First-principles data

formula  space group  case  theory  result  experiment
Mo3Re7  P3m1  -  DFT-PBEsol  lattice parameter along the a axis 2.752 angstrom; c 22.68 angstrom; ρ_calc 17.77 g/cm^3; average nearest-neighbour interatomic distance 2.716 angstrom  -
BiF3  Pnma  ε_biax = -1.5% in the (001) plane  DFT-PBE  lattice parameter along the a axis 6.452 angstrom; b lattice parameter 6.999 angstrom; c 5.227 angstrom; ρ_calc 7.485 g/cm^3; average nearest-neighbour interatomic distance 2.311 angstrom; shortest F–neighbor distance in the first coordination shell 2.261 angstrom  BiF3 (Pnma): a = 6.56, b = 7.017, c = 4.845 Å (powder XRD, on the paper's own axes); unstrained BiF3 (phase not stated): density 8.3 g/cm³
KNiF4  C2/m  -  PBE+U  lattice parameter along the a axis 10.67 angstrom; b lattice parameter 10.67 angstrom; c 5.868 angstrom; angle β between the conventional lattice vectors a and c 90.00 degrees  -
ordered Ba0.5Sr0.5FCl  Imma  +1.5% [001] uniaxial strain  DFT-r2SCAN  lattice parameter along the a axis 6.005 angstrom; b lattice parameter 6.044 angstrom; c 14.40 angstrom; ρ_calc 4.242 g/cm^3; average nearest-neighbour interatomic distance 2.751 angstrom; shortest Cl–neighbor distance in the first coordination shell 3.180 angstrom  -
Y2TiN2O2  P-6m2  2.5 GPa  DFT-PBE  lattice parameter along the a axis 3.356 angstrom; c 9.575 angstrom; ρ_calc 5.079 g/cm^3; average nearest-neighbour interatomic distance 2.144 angstrom; ⟨d⟩ from the Ti site to its 5 NNs 1.986 angstrom  -
Ga3Al2Sb5  R3m  at 1.5 GPa  DFT-PBE  lattice parameter along the a axis 4.359 angstrom; c 53.32 angstrom; ρ_calc 4.952 g/cm^3; average nearest-neighbour interatomic distance 2.666 angstrom  -
GaVO4  Pmc21  -  DFT-PBE  lattice parameter along the a axis 2.884 angstrom; b lattice parameter 4.892 angstrom; c 9.754 angstrom; ρ_calc 4.457 g/cm^3; average nearest-neighbour interatomic distance 1.871 angstrom; shortest O–neighbor distance in the first coordination shell 1.815 angstrom  -
Dy2GdTl5  Cmcm  -  PBE+U  lattice parameter along the a axis 10.18 angstrom; b lattice parameter 8.145 angstrom; c 10.60 angstrom  -
Sr2MnS4  I4/mmm  -  DFT-PBEsol  lattice parameter along the a axis 4.537 angstrom; c 14.76 angstrom; ρ_calc 3.918 g/cm^3; average nearest-neighbour interatomic distance 2.484 angstrom; shortest Sr–neighbor distance in the first coordination shell 2.910 angstrom; largest Sr–ligand distance in the first coordination shell 3.221 angstrom  -
HfSiO4  P2  -  DFT-PBEsol  lattice parameter along the a axis 5.580 angstrom; b lattice parameter 5.763 angstrom; c 9.344 angstrom; ρ_calc 4.548 g/cm^3; average nearest-neighbour interatomic distance 1.709 angstrom; angle β between the conventional lattice vectors a and c 99.56 degrees  HfSiO4 (hafnon (zircon type), I41/amd): density 6.97 g/cm³
ZrFe6Ge6  P6/mmm  ε_biax = -1.2% in the (11-20) plane  DFT-r2SCAN  lattice parameter along the a axis 5.026 angstrom; c 8.063 angstrom; ρ_calc 8.043 g/cm^3; average nearest-neighbour interatomic distance 2.512 angstrom; shortest Ge–neighbor distance in the first coordination shell 2.479 angstrom; largest Ge–ligand distance in the first coordination shell 2.767 angstrom  unstrained ZrFe6Ge6 (P6/mmm): a = 5.053, c = 8.028 Å (300 K, powder neutron diffraction)
CuSnO2  P4mm  2 GPa  r2SCAN+D3(BJ)  lattice parameter along the a axis 3.804 angstrom; c 3.989 angstrom; ρ_calc 6.163 g/cm^3; average nearest-neighbour interatomic distance 2.007 angstrom; ⟨d⟩ from the Cu site to its 4 NNs 1.935 angstrom  -
SrLaInO4  I4mm  -  DFT-PBE  lattice parameter along the a axis 4.161 angstrom; c 12.68 angstrom; ρ_calc 6.132 g/cm^3; average nearest-neighbour interatomic distance 2.189 angstrom  -
ScInAlN3  Imm2  -  DFT-PBE  lattice parameter along the a axis 3.127 angstrom; b lattice parameter 4.529 angstrom; c 9.402 angstrom; ρ_calc 5.706 g/cm^3; average nearest-neighbour interatomic distance 2.141 angstrom; shortest Sc–neighbor distance in the first coordination shell 2.155 angstrom  -
BaPdNiAs2  I-4m2  -0.5% biaxial strain in the (110) plane  DFT-PBEsol  lattice parameter along the a axis 4.271 angstrom; c 11.18 angstrom; ρ_calc 7.368 g/cm^3; average nearest-neighbour interatomic distance 2.634 angstrom; shortest As–neighbor distance in the first coordination shell 2.440 angstrom; largest As–ligand distance in the first coordination shell 2.440 angstrom  -
PdAuAgIn  F-43m  ε_biax = +1.5% in the (111) plane  DFT (LDA)  lattice parameter along the a axis 6.462 angstrom; ρ_calc 12.96 g/cm^3; average nearest-neighbour interatomic distance 2.743 angstrom; shortest Ag–neighbor distance in the first coordination shell 2.746 angstrom; largest Ag–ligand distance in the first coordination shell 2.815 angstrom; strain perpendicular to the (111) plane -1.097 %  -
KBeMnF6  P21/m  -  PBE+U  lattice parameter along the a axis 7.002 angstrom; b lattice parameter 5.390 angstrom; c 7.079 angstrom; angle β between the conventional lattice vectors a and c 117.3 degrees  -
Zr3Si3N8  R3  +1.6% [0001] uniaxial strain  DFT-PBE  lattice parameter along the a axis 9.255 angstrom; c 6.855 angstrom; ρ_calc 4.605 g/cm^3; average nearest-neighbour interatomic distance 1.818 angstrom; shortest N–neighbor distance in the first coordination shell 1.715 angstrom; largest N–ligand distance in the first coordination shell 1.984 angstrom  -
ordered CsPbCl1.5Br1.5  Cm  ε_biax = -0.8% in the (100) plane  DFT (LDA)  lattice parameter along the a axis 8.160 angstrom; b lattice parameter 7.888 angstrom; c 11.24 angstrom; ρ_calc 4.713 g/cm^3; average nearest-neighbour interatomic distance 2.975 angstrom; shortest Cl–neighbor distance in the first coordination shell 2.744 angstrom  -
SrAg2ZrSn2  R3m  ε_biax = -1.6% in the (0001) plane  DFT-PBEsol  lattice parameter along the a axis 4.558 angstrom; c 24.54 angstrom; ρ_calc 7.131 g/cm^3; average nearest-neighbour interatomic distance 2.797 angstrom; shortest Sr–neighbor distance in the first coordination shell 2.977 angstrom; largest Sr–ligand distance in the first coordination shell 3.525 angstrom  -
Tl2BiSbTe4  C2/m  -  DFT-PBE  lattice parameter along the a axis 16.04 angstrom; b lattice parameter 4.533 angstrom; c 7.852 angstrom; ρ_calc 7.367 g/cm^3; average nearest-neighbour interatomic distance 3.198 angstrom; angle β between the conventional lattice vectors a and c 99.36 degrees  -
HfZr2Se6  -  two-dimensional (2D) nanosheet  DFT (LDA)  lattice parameter along the a axis 6.395 angstrom; average nearest-neighbour interatomic distance 2.637 angstrom; thickness t measured between outermost atomic centres 3.132 angstrom  -
ordered W0.5Mo0.5C  Pmm2  +0.8% [010] uniaxial strain  DFT-r2SCAN  lattice parameter along the a axis 2.829 angstrom; b lattice parameter 2.939 angstrom; c 5.037 angstrom; ρ_calc 12.05 g/cm^3; average nearest-neighbour interatomic distance 2.197 angstrom; shortest W–neighbor distance in the first coordination shell 2.189 angstrom  -
Ge2STe  Pm  -1% biaxial strain in the (001) plane  DFT-PBEsol  lattice parameter along the a axis 4.133 angstrom; b lattice parameter 3.924 angstrom; c 5.820 angstrom; ρ_calc 5.371 g/cm^3; average nearest-neighbour interatomic distance 2.558 angstrom; shortest Ge–neighbor distance in the first coordination shell 2.434 angstrom  -
ordered Sc0.5Al0.5N  P3m1  -2.4% [11-20] uniaxial strain  DFT-PBEsol  lattice parameter along the a axis 3.317 angstrom; c 5.188 angstrom; ρ_calc 3.406 g/cm^3; average nearest-neighbour interatomic distance 1.934 angstrom; shortest N–neighbor distance in the first coordination shell 1.882 angstrom; largest N–ligand distance in the first coordination shell 2.145 angstrom  -
NbWSe3Te  P3m1  +1% [1-100] uniaxial strain  r2SCAN+D3(BJ)  lattice parameter along the a axis 3.462 angstrom; c 13.11 angstrom; ρ_calc 7.875 g/cm^3; average nearest-neighbour interatomic distance 2.597 angstrom; shortest W–neighbor distance in the first coordination shell 2.545 angstrom; largest W–ligand distance in the first coordination shell 2.724 angstrom  -
HfVO4  Pc  ε_biax = -1% in the (001) plane  DFT-r2SCAN  lattice parameter along the a axis 4.816 angstrom; b lattice parameter 4.862 angstrom; c 5.360 angstrom; ρ_calc 7.804 g/cm^3; average nearest-neighbour interatomic distance 1.887 angstrom; shortest O–neighbor distance in the first coordination shell 1.802 angstrom  -
MgCoF4  Cmmm  -  DFT-PBEsol  lattice parameter along the a axis 6.548 angstrom; b lattice parameter 6.578 angstrom; c 3.115 angstrom; ρ_calc 3.942 g/cm^3; average nearest-neighbour interatomic distance 1.992 angstrom  -
defect chalcopyrite ZnIn2Te4  -  ε_biax = +0.8% in the (001) plane  DFT-PBE  lattice parameter along the a axis 6.299 angstrom; c 12.52 angstrom; ρ_calc 5.383 g/cm^3; average nearest-neighbour interatomic distance 2.747 angstrom; shortest Te–neighbor distance in the first coordination shell 2.704 angstrom; largest Te–ligand distance in the first coordination shell 2.854 angstrom  unstrained ZnIn2Te4 (defect chalcopyrite, I-4): a = 6.122, c = 12.24 Å (298 K), density 5.83 g/cm³
Pt2AgZn  Pmmm  -  DFT-PBEsol  lattice parameter along the a axis 2.823 angstrom; b lattice parameter 3.669 angstrom; c 5.758 angstrom; ρ_calc 15.69 g/cm^3; average nearest-neighbour interatomic distance 2.705 angstrom; shortest Pt–neighbor distance in the first coordination shell 2.684 angstrom  -
Na6CS  R-3m  -  DFT-PBEsol  lattice parameter along the a axis 4.808 angstrom; c 23.31 angstrom; ρ_calc 1.943 g/cm^3; average nearest-neighbour interatomic distance 2.708 angstrom  -
Sr3HfTi2O9  P4/mmm  ε_biax = -0.8% in the (110) plane  DFT-r2SCAN  lattice parameter along the a axis 3.989 angstrom; c 11.80 angstrom; ρ_calc 6.027 g/cm^3; average nearest-neighbour interatomic distance 2.120 angstrom; shortest Ti–neighbor distance in the first coordination shell 1.909 angstrom; largest Ti–ligand distance in the first coordination shell 1.994 angstrom  -